First-principles data

## SrMg2N2 in P4mm
LDA results
ε∞ (isotropic average): 5.682
long-wavelength index of refraction (isotropic average): 2.384

## AuSbS₂ in R3̄m
MS2 results
DOS near EF (about ±0.2 eV): 0.278 states/eV per atom
mean magnitude of the group velocity on the Fermi surface: 6.949 10⁵ m/s

## zincblende CuCl in F4̄3m
GW (G0W0@PBE) results
calculated lowest direct bandgap: 1.692 eV
measured: band gap = 3.4 eV (0 K)

## AsGa3N4 in P3m1, on the lattice of InGa3N4
r2SCAN results
average distance from each atom to its closest neighbor: 1.966 Å
⟨dNN⟩ (As site, 4-fold coordination): 2.172 Å

## bcc Fe
LDA results
net magnetization: 2.03 μB/atom
measured: saturation moment per atom = 2.22 μB (ground state)

## HfSnO₄ in R3̄m, P = 10 GPa
PBEsol results
cell parameter a: 3.479 Å
lattice parameter c: 17.81 Å
mass density: 9.640 g/cm^3
average distance from each atom to its closest neighbor: 2.147 Å
shortest center-to-vertex distance in the Sn coordination polyhedron: 2.150 Å
first-shell Sn bond distance (max.): 2.220 Å

## HfPtS₄ in P2/m
PBE+D3(BJ) results
ΔHf: -0.99 eV/atom

## YCl3, sheet
PBE results
cell parameter a: 6.963 Å
average distance from each atom to its closest neighbor: 2.656 Å
thickness d from the bottommost to the topmost atom: 2.997 Å
shortest center-to-vertex distance in the Cl coordination polyhedron: 2.656 Å
first-shell Cl bond distance (max.): 2.656 Å

## Ga4Al3P7 in R3m, +2% biaxial strain in the (0001) plane, other dimensions held
PBE results
energy relative to the unstrained structure: 9.615 meV per atom
mean biaxial stress (tension positive): 3.689 GPa

## CdI2-type PtSe₂, ε_[11̄00] = -2.4%, uniaxial
PBE+D3(BJ) results
average volume per atom: 19.7 A^3/atom
measured: unstrained PtSe2 (P-3m1): volume = 20.18 Å³/atom (diffraction)

## CsYCdSe₃ in Cmcm, under biaxial strain of +2% in the (010) plane
PBE results
first-shell Cd bond distance (max.): 2.711 Å
strain perpendicular to the (010) plane: -1.182 %

## Ce₂RuBiO₆ in P4/mmm
LDA results
remark: doubtful
net magnetization: 0.13 μB/atom

## Tl₂As₂SnS₆ in P3̄, under biaxial strain of -1.2% in the (0001) plane
r2SCAN results
calculated lowest direct bandgap: 1.496 eV
measured: unstrained Tl2As2SnS6 (P-3): band gap = 1.68 eV (powder, diffuse reflectance)

## AuLiAl₄ in Cccm
PBEsol results
DOS near EF (about ±0.4 eV): 0.334 states/eV per atom

## Na₃ScF₂Cl₄ in I4/mmm
HSE03 results
calculated electronic band gap: 5.45 eV

## Ge₄SSe₂Te in Pm, Pm ordered phase, 22% dissimilar pairs
r²SCAN+rVV10 results
average volume per atom: 24.2 A^3/atom

## CdZnSSe in P3m1, on the lattice of HgZnSSe
HSE06 results
calculated electronic band gap: 1.68 eV
measured: Cd0.5Zn0.5S0.5Se0.5 (wurtzite, P63mc): band gap = 2.45 eV (film, 300 K, optical transmission)

## Pb₅ZrCr₄O₁₅ in Cmm2
PBE+U results
ΔHf: -1.98 eV/atom

## NaI3 in I4/mmm
PBE+D3(BJ) results
mass density: 4.476 g/cm^3
average distance from each atom to its closest neighbor: 3.167 Å
cell parameter a: 4.478 Å
lattice parameter c: 14.94 Å
⟨dNN⟩ (Na site, 4-fold coordination): 3.167 Å

## SrPbO₃ in Pm3̄m
PBE results
bulk elastic modulus: 102 GPa

## PtCrO₂ in C2/m, ε_[001] = -3%, uniaxial
SevenNet-l3i5 (machine-learned potential) results
average volume per atom: 11.6 A^3/atom

## ordered Sn₀.₁₂₅Si₀.₈₇₅C in Pm, under biaxial strain of +0.75% in the (001) plane
PBE results
first-shell Sn bond distance (max.): 2.141 Å
strain perpendicular to the (001) plane: -0.167 %

## Th in Fm3̄m, I4/mmm symmetry prior to optimization
r²SCAN+rVV10 results
DOS near EF (about ±0.2 eV): 1.145 states/eV per atom
mean magnitude of the group velocity on the Fermi surface: 7.150 10⁵ m/s

## antifluorite Li2S in Fm-3m, -1% biaxial strain in the (001) plane
CHGNet 0.3.0+D3(BJ) (machine-learned potential) results
energy relative to the unstrained structure: 0.559 meV per atom
mean biaxial stress (tension positive): -0.674 GPa

## ordered Hf₀.₂₅Ti₀.₇₅O₂ in Cmmm, under biaxial strain of +3% in the (100) plane
PBE+U results
calculated electronic band gap: 2.13 eV

## SiC in Pmma, constrained to the GeC lattice
r2SCAN results
DOS near EF (about ±0.2 eV): 0.132 states/eV per atom

## ordered PbS₀.₅Se₀.₅ in R3̄m
r2SCAN results
ΔHf: -0.68 eV/atom

## Cs2IBr in Fm-3m
SevenNet-l3i5 (machine-learned potential) results
remark: without LO-TO splitting
top zone-centre optical mode: 55 cm-1

## PbZn₂PSb in P4mm, P = 1 GPa
LDA results
average volume per atom: 23.1 A^3/atom

## VNbCB in R3m
r²SCAN+rVV10 results
average volume per atom: 10.5 A^3/atom

## HfSn₃O₈ in Pm
PET-OMat-S (machine-learned potential) results
average volume per atom: 14.2 A^3/atom

## Na2Sb4O11 in R-3c, +2% biaxial strain in the (10-10) plane
PBEsol results
average volume per atom: 12.3 A^3/atom